Simulation summary

| Crystal | Space group | Theory | Volume per atom [Å³ per atom] | measured |
|---|---|---|---|---|
| rhombohedral Bi2MnTe4 | R-3m | PBE+D3(BJ) | 30.5 | volume = 31.69 Å³/atom (diffraction) |